crystal & space group & system & theory & remark & highest zone-center phonon frequency [cm⁻¹] & lab value \\
\hline
InGaBAs$_3$ & P3m1 & - & PET-OMAD-S (machine-learned potential) & without LO-TO splitting & 615 & - \\
InFeO$_3$ & Pm$\bar{3}$m & - & PBE & without LO-TO splitting & 571 & - \\
ordered W$_{0.5}$Mo$_{0.5}$Se$_2$ & P$\bar{6}$m2 & - & rev-vdW-DF2 & without LO-TO splitting & 344 & - \\
alpha-CuInSe$_2$ & - & under 2 GPa pressure & SevenNet-l3i5 (machine-learned potential) & without LO-TO splitting & 216 & CuInSe2 (I-42d) at ambient pressure: highest zone-centre phonon = 212 cm⁻¹ (unpolarised far-infrared reflectivity) \\
HfSiGe$_2$ & P$\bar{4}$m2 & - & PET-OMat-S (machine-learned potential) & without LO-TO splitting & 338 & - \\
NaNbO$_3$ & Pnma & - & PBEsol & without LO-TO splitting & 899 & - \\
Ti$_2$CO$_2$ & I$\bar{4}$m2 & uniaxial [100] strain of +3%, laterally clamped & PBEsol & without LO-TO splitting & 708 & - \\
SrSn2As2 & R-3m & +1.6% biaxial strain in the (0001) plane & r2SCAN & without LO-TO splitting & 187 & - \\
CsCl-type RbI & Pm$\bar{3}$m & ε$_{biax}$ = -2% in the (001) plane & r2SCAN & without LO-TO splitting & 70 & RbI (Fm-3m): highest zone-centre phonon = 76 cm⁻¹ (film, far-infrared transmission) \\
ordered Ge$_{0.25}$Si$_{0.75}$O$_2$ & Pmmm & - & rigid-ion Morse (force field) & without LO-TO splitting & 1023 & - \\
GeS & - & nanosheet, under an in-plane biaxial strain of +1% & PET-OMat-S (machine-learned potential) & without LO-TO splitting & 330 & - \\
ZrSi$_5$N$_8$ & I$\bar{4}$ & - & GFN1-xTB (tight binding) & without LO-TO splitting & 839 & - \\
TiSiC$_2$ & R3m & uniaxial strain ε = +2% along [0001] & PBE & without LO-TO splitting & 715 & - \\
GaTe & - & sheet, -1.2% biaxial strain in its plane & LDA & without LO-TO splitting & 299 & - \\
cubic K3Bi & Fm-3m & +2% uniaxial strain along [110] & LDA & without LO-TO splitting & 121 & - \\
BaB$_6$ & Pm$\bar{3}$m & - & PET-OMat-S (machine-learned potential) & without LO-TO splitting & 1077 & - \\
fluorite-type CoSi2 & Fm-3m & -2.25% biaxial strain in the (111) plane & PET-OMAD-S (machine-learned potential) & without LO-TO splitting & 361 & - \\
rutile GeO2 & P42/mnm & -3.6% uniaxial strain along [001], other dimensions held & PBEsol & without LO-TO splitting & 859 & unstrained GeO2 (rutile, P42/mnm): highest zone-centre phonon = 870 cm⁻¹ (single crystal, nonpolarized backscattering Raman) \\
ThB6 & Pm-3m & -0.8% biaxial strain in the (001) plane & PBEsol & without LO-TO splitting & 1385 & - \\
RuNiCo$_2$ & P4/mmm & - & PET-OMat-S (machine-learned potential) & without LO-TO splitting & 231 & - \\
ordered InTe$_{0.5}$Se$_{0.5}$ & - & nanosheet & r2SCAN & without LO-TO splitting & 213 & - \\
InAlSb2 & P3m1 & -1% biaxial strain in the (0001) plane & PET-OMAD-S+D3(BJ) (machine-learned potential) & without LO-TO splitting & 315 & - \\
ordered Sc$_{0.5}$In$_{0.5}$N & P4/mmm & uniaxial strain ε = -3% along [110] & SevenNet-l3i5+D3(BJ) (machine-learned potential) & without LO-TO splitting & 476 & - \\
IrMoO$_5$ & Amm2 & - & MACE-MPA-0 (machine-learned potential) & without LO-TO splitting & 736 & - \\